Simulation summary

Q: What does r²SCAN+rVV10 give for triclinic As2 F8 Hg3 O2 [P-1]?
A: The calculated Kane energy EP of the lowest direct interband transition is 4.32 eV.

Q: What does HSE give for orthorhombic B1 Na1 O4 Ti1 [Pnma]?
A: The calculated Eg is 4.44 eV.

Task: estimate the r²SCAN, of the electrons alone, at long wavelengths result for rhombohedral Au1 Rh1 S2 [R-3m].
Answer: refractive index (RI) 3.520 and linear birefringence 0.217

Task: estimate the r²SCAN result for tetragonal Na5 O9 Si2 Ta1 [P4mm].
Answer: formation enthalpy -2.50 eV/atom

Task: estimate the r²SCAN result for triclinic Cu1 In3 Pb2 S7 [P-1] (NSP calculation).
Answer: formation enthalpy -0.64 eV/atom

Q: What does r²SCAN+rVV10 give for rhombohedral Hg9 O1 [R-3m]?
A: The atomic volume is 23.7 Å^3/atom.

Q: What does r²SCAN give for cubic In1 Nb1 O3 [Fd-3m]?
A: The crystallographic density Dx is 5.74 g cm⁻³, the formation energy ΔEcp relative to the most competing phases is 69 meV/atom, the crystal binding energy relative to isolated atoms is 5.75 eV/atom and the electronic density of states at the Fermi level N(EF) is 0.05 per eV per atom.

Q: What does GGA-PBEsol give for tetragonal B2 Ir1 V2 [P4/mbm]?
A: The crystallographic density Dx is 10.38 g cm⁻³ and the electronic density of states at the Fermi level N(EF) is 0.97 per eV per atom.

Q: What does r²SCAN give for tetragonal Al1 Hg1 In1 Te4 [I-4]?
A: The formation enthalpy is -0.45 eV/atom.

Task: estimate the HSE result for tetragonal Al2 Mg1 Si2 [I-42d].
Answer: calculated Eg 0.29 eV

Task: estimate the r²SCAN result for hexagonal Hg2 Na1 [P6/mmm].
Answer: smallest principal plasma frequency ħω_p 5.89 eV, α_sol (flat surface) 32 %, plasmonic figure of merit −ε′/ε″ at 800 nm 0.00, R at 800 nm 65 %, visible light transmittance of a film 10 nm thick 29 % and 800 nm reflectivity contrast between light polarizations 46 points

Q: What does GGA-PBEsol give for BiThTe [I4/mmm]?
A: The electron-phonon resistivity at 300 K along the direction of highest conductivity is 17.06 micro-ohm cm, the resistivity anisotropy ρ_max/ρ_min is 10.60, the resistivity due to phonon scattering at 77 K, calculated with Ziman's formula is 5.30 micro-ohm cm, the temperature coefficient of the phonon-limited resistivity at 300 K is 0.34 % per K, the τ_Drude(300 K) is 13.0 fs and the plasma frequency (PBEsol) is 3.92 eV.

Q: What does r²SCAN give for rhombohedral Ba1 I2 O6 [R3]?
A: The crystallographic density Dx is 4.54 g cm⁻³, the formation energy ΔEcp relative to the most competing phases is 97 meV/atom and the crystal binding energy relative to isolated atoms is 3.44 eV/atom.
Experiment gives Ba1 I2 O6 (C2/c) a density of 5.23 g/cm³ (293 K).

Task: estimate the HSE result for ZrCuSiAs-type LaZnAsO.
Answer: calculated Eg (direct) 1.29 eV
When it is measured, the band gap is 1.5 eV (tetragonal ZrCuSiAs-type, quoted from earlier work).

Q: What does r²SCAN give for Na3Li5Si2O8 [C2/c]?
A: The net spin moment is 0.00 Bohr magnetons per atom.

Q: What does r²SCAN+rVV10, from the optical spectrum give for orthorhombic Sr1 Te3 [Cmcm]?
A: The free-carrier plasma frequency ωp is 5.89 eV.

Task: estimate the r²SCAN+U result for monoclinic F5 Li2 Mo1 [C2/m].
Answer: atomic volume 12.3 Å^3/atom

Task: estimate the r²SCAN result for TmIr3B2 [P6/mmm] (remark: 4f moments left out).
Answer: net spin moment 0.00 Bohr magnetons per atom

Q: What does r²SCAN give for cubic Ba3 Bi4 O12 Rb1 [Im-3m]?
A: The width of the transparency window above the lowest plasmon is 0.56 eV, the hyperbolic bandwidth is 0.00 eV, the chroma is 22, the lightness in CIE L*a*b* colour space is 28, the red–green coordinate a* is -4 and the CIELAB b* is -21.

Task: estimate the r²SCAN result for orthorhombic Ca1 Ga1 In7 [Fmm2].
Answer: net spin moment 0.00 Bohr magnetons per atom

Task: estimate the r²SCAN result for Nb5Ga4 [P63/mcm].
Answer: crystallographic density Dx 8.28 g cm⁻³, formation energy ΔEcp relative to the most competing phases 16 meV/atom, crystal binding energy relative to isolated atoms 5.26 eV/atom and electronic density of states at the Fermi level N(EF) 0.37 per eV per atom

Task: estimate the r²SCAN, for the best-conducting or the mean polarisation result for cubic Al1 Pd2 Y1 [Fm-3m].
Answer: energy ħω_pl of the lowest plasma resonance (highest-conductivity or mean polarisation) 12.88 eV

Q: What does Boltzmann equation in PET-MAD, on a structure that the potential relaxed and DFT didn't give for La2O2Se [P-3m1] (temperature: 300)?
A: The coherence fraction κC/κL at 300 K (MLIP, BTE) is 1 %, the proportion of heat-carrying phonon scattering due to 4-phonon interactions at 300 K (Peierls-Boltzmann equation, machine-learning force field) is 6 % and the Λ at κ_cum/κL = 0.5 (MLP-based phonon BTE, 300 K) is 34.4 nm.

Task: estimate the PET-OMAD, quasi-harmonic to first order (on a structure that the potential relaxed and DFT didn't) result for orthorhombic Ag1 Na2 P1 [Cmcm].
Answer: αL (directional avg., 300 K, ML potential) 23.9 10⁻⁶/K, mean Grüneisen constant at 300 K using a machine-learned force field 1.19, a-axis CTE at 300 K (MLIP) 15.8 10⁻⁶/K, MLIP-predicted axial thermal expansion coefficient αb at 300 K 10.0 10⁻⁶/K and axial thermal expansivity (1/c)(dc/dT) at 300 K from an ML potential 46.0 10⁻⁶/K

Task: estimate the HSE result for monoclinic O8 Sb1 Sc1 Sn2 [P2].
Answer: calculated Eg 3.75 eV

Task: estimate the isotropic Eliashberg theory in PBEsol result for tetragonal Pt1 Se1 Th1 [P4/nmm].
Answer: Tc (isotropic Migdal–Eliashberg) 0.0 K

Q: What does r²SCAN give for zircon-type ZrSiO4?
A: The atomic volume is 10.9 Å^3/atom.
In experiments on it, the volume is 10.90 Å³/atom (diffraction).

Q: What does r²SCAN give for orthorhombic C2 Co1 Th2 Y3 [Pmmm]?
A: The net spin moment is 0.06 Bohr magnetons per atom.

Q: What does r²SCAN+rVV10 give for Zr5OsSn2 [I4/mcm]?
A: The net spin moment is 0.00 Bohr magnetons per atom.

Task: estimate the GGA-PBEsol result for C15 LuRh2 [Fd-3m].
Answer: temperature coefficient of the phonon-limited resistivity at 300 K 0.36 % per K

Task: estimate the r²SCAN+rVV10, averaged at 300 K result for FeOCl-type ZrNI.
Answer: average hole effective mass 0.45 m_0

Task: estimate the r²SCAN+rVV10 result for monoclinic Cs2 Hf1 Te3 [C2/m].
Answer: formation enthalpy -1.17 eV/atom